First-principles data

Q: What does r²SCAN give for a neutral N vacancy in tetragonal Y<sub>4</sub>Ga<sub>2</sub>N in I4/mmm (in the nitrogen-rich limit)?
A: The formation enthalpy is 4.0 eV.

Q: What does r²SCAN give for a (211)-oriented surface of cubic TaNbRe<sub>2</sub> in Fm-3m?
A: The vacuum work function is 4.1 eV.

Task: estimate the r²SCAN result for monoclinic PbCd<sub>3</sub>Si<sub>2</sub>O<sub>9</sub> in P2<sub>1</sub>/c.
Answer: K<sub>0</sub> 127 GPa

Q: What does r²SCAN give for cubic Ba<sub>3</sub>CaTi<sub>4</sub>O<sub>12</sub> in Im-3m?
A: The weighted surface energy of the Wulff shape is 0.94 J/m^2, the relative area of the most exposed facet family in the Wulff construction is 83 %, the flatness of the Wulff construction is 1, the elongation of the crystal's equilibrium form is 1, the ECS sphericity is 0.96 and the formation energy at a particle size of 5 nm is -3.295 eV/atom.

Task: estimate the r2SCAN0 result for Mg15ZnO16 in F-43m.
Answer: ρ 3.87 g/cc and decomposition energy (negative if stable) 726 meV per atom

When Sr3GeO (Pnma) is measured, the volume is 25.73 Å³/atom (diffraction).
Q: What does r2SCAN+rVV10 give for rhombohedral Sr<sub>3</sub>GeO in R-3?
A: The V/N is 28 Å³ per atom.

Task: estimate the r2SCAN+rVV10 result for orthorhombic Bi<sub>3</sub>Sb<sub>2</sub>Br<sub>15</sub> in Cmc2<sub>1</sub>.
Answer: elastic shear modulus 10 GPa and E-modulus 24 GPa

Task: estimate the r²SCAN result for monoclinic CuBeGaSeS<sub>2</sub> in Cc.
Answer: ε<sub>elec</sub> from r2SCAN 6.97

Q: What does r²SCAN give for monoclinic BaSc<sub>8</sub>As<sub>5</sub>Se<sub>5</sub> in P2/m?
A: The heat of formation is -1.8 eV/atom.

Q: What does GGA-PBEsol give for rhombohedral Zr<sub>6</sub>Au<sub>3</sub>C<sub>4</sub> in R-3m?
A: The ρ is 9.73 g/cc, the decomposition energy (negative if stable) is 39 meV per atom and the electronic density of states at the Fermi level N(E<sub>F</sub>) is 0.43 per eV per atom.

Task: estimate the HSE result for Sr3(CN2)2Te in Pnnm.
Answer: magnetization M 0.0 μB per atom

Task: estimate the r²SCAN result for a (110)-oriented surface of wurtzite-derived cadmium germanium nitride (remark: may be polar).
Answer: surface energy γ 1.7 J/m^2

In experiments on CuInGeSe4 (tetragonal), the band gap is 1.26 eV.
Q: What does HSE give for tetragonal CuInGeSe<sub>4</sub> in I-4?
A: The theoretical minimum direct band gap is 1.74 eV and the theoretical E<sub>g</sub>^SOC is 1.63 eV.

Q: What does r²SCAN give for tetragonal KScTe<sub>2</sub> in I4/mcm?
A: The heat of formation is -1.3 eV/atom.

Q: What does r2SCAN+rVV10 give for rhombohedral Rb<sub>15</sub>Ga(BF<sub>4</sub>)Br<sub>15</sub> in R3m?
A: The ρ is 3.43 g/cc, the decomposition energy (negative if stable) is 27 meV per atom and the crystal binding energy relative to isolated atoms is 3.43 eV/atom.

Task: estimate the r2SCAN+U result for a (110)-oriented surface of tetragonal Ti<sub>2</sub>TcO<sub>6</sub> in P4<sub>2</sub>/mnm (on: cation) (remark: with the H2O split).
Answer: H<sub>2</sub>O adsorption energy at a metal or metalloid cation site -1.84 eV and ΔΔE_ads(CO − H<sub>2</sub>O) at a metal/metalloid ion site 0.49 eV